Simulation summary

| formula | symmetry | case | functional | remark | result | experiment |
|---|---|---|---|---|---|---|
| SrTcO3 | C2/m | (100) surface, 18.2 Å film | SOGGA | - | E_vac − E_VBM 3.3 eV | - |
| MgMoO4 | Cmcm | neutral vacancy on the molybdenum sublattice, 36-atom cell | GGA-PBEsol | - | total spin moment per cell 2 μB; maximum local spin moment 0.827 μB | - |
| NbMoNi2Al4 | P-4m2 | neutral molybdenum-on-aluminum antisite defect (next to 4 Al, 2 Mo, 2 Nb and 4 Ni), 32-atom cell | BEEF-vdW | - | DOS within ~0.4 eV of E_F 0.845 states/eV per atom | - |
| Y2ScAlO6 | R-3 | Ca substituting for Sc, 1 in 4 | r²SCAN | - | lattice constant a 5.535 Å; cell parameter along the c axis 13.12 Å; mean dopant-site bond length (CN = 6) 2.226 Å; volume change per atom 2.267 % | - |
| CsHg2TlTe2Se2 | C2 | - | LAK | - | strong-absorption onset (α = 10 μm⁻¹) 1.851 eV; optical reflectance for 589 nm light 31.79 %; index of refraction n for 589 nm light 3.221; k at 589 nm 1.034; index of refraction n for 193 nm light 1.558; k at 193 nm 1.548 | - |
| MnRh2TeO8 | P2/m | - | PBEsol+DMFT | - | largest screened d-shell local moment in the paramagnetic phase 2.984 μB; instantaneous d-shell moment (maximum over sites) 3.152 μB | - |
| BaAgBiS3(010) surface | P2_1/m | 8.2 Å film | r²SCAN | - | E_vac − E_VBM 4.9 eV | - |
| nine-layer rhombohedral BaRuO3 | - | - | r²SCAN | - | DOS within ~0.4 eV of E_F 0.590 states/eV per atom | - |
| Pt2Pd3Cu | P4/mmm | - | HSE06 | - | volume 14 Å3/atom | - |
| Fe3Co4Al | P4/mmm | tin-for-aluminum substitution, 1 in 4 | GGA-PBEsol | - | DOS within ~0.4 eV of E_F 0.750 states/eV per atom; spin polarization P close to the Fermi level -50.35 %; total spin moment per cell 56.49 μB; maximum local spin moment 2.803 μB | - |
| In3GaP3Sb | Amm2 | neutral P vacancy (next to 1 Ga and 3 In), 32-atom cell, from the pure elements | r2SCAN+D3(BJ) | doubtful: it includes the strain energy of another functional's geometry | ΔE_f 2.9 eV | - |
| YVO4 | I4_1/amd | platinum-for-vanadium substitution, 25% Pt | HSE06 | - | computed max. energy gap near E_F 1.860 eV; computed energy gap between occupied and unoccupied states 1.860 eV; total spin moment per cell 1 μB; maximum local spin moment 0.453 μB | YVO4 (I41/amd): optical gap 3.78 eV (at an unstated temperature, by optical absorption, on a single crystal) |
| Co2CuAgAl4 | C222 | - | MACE-MPA-0 (machine-learned potential) | - | S-wave velocity of the polycrystalline material 3.153 km/s; Debye temperature from elastic constants 444.7 K | - |
| VW4Si3(101) surface | I4/mcm | 10.7 Å film | HSE06 | doubtful: it includes the strain energy of another functional's geometry | surface energy σ 2.6 J/m2 | - |
| NaLi2WO3F3 | R3 | - | HSE06 | - | computed energy band gap 5.9 eV | - |
| CrIr2Rh | I-4m2 | - | GGA-PBEsol | - | lattice constant a 3.757 Å; cell parameter along the c axis 7.541 Å | - |
| Ca2Au3Zn6 | P-62m | - | r²SCAN | doubtful | DOS within ~0.4 eV of E_F 0.360 states/eV per atom | - |
| In2GaAlSb4 | P-4m2 | B substituting for Ga, 1 in 4 | r²SCAN | - | substitutional energy 2.2 eV | - |
| Cu2Sn3 | P63/mmc | (0001) surface, 18.8 Å film | BEEF-vdW | - | work function 4.4 eV | - |
| MgSc2Pd3 | P4/mmm | neutral vacancy on the palladium sublattice (next to 6 Pd and 8 Sc), 24-atom cell | OFR2 | - | DOS within ~0.4 eV of E_F 0.573 states/eV per atom | - |
| Ti3AlC | R-3m | tungsten-for-aluminum substitution, 1 in 7 | HSE06 | - | DOS within ~0.4 eV of E_F 0.406 states/eV per atom | - |
| IrGa2O6(001) surface | Pnnm | 12.5 Å film | r2SCAN+D3(BJ) | - | computed energy band gap 0.0 eV | - |
| BaCdOS(11-20) surface | P6_3mc | 8.3 Å film | r²SCAN | - | surface energy σ 0.6 J/m2 | - |
| ScOCl | - | iodine-for-chlorine substitution in a sheet, 1 in 8 | rSCAN | doubtful: it includes the strain energy of another functional's geometry | substitutional energy 1.2 eV | - |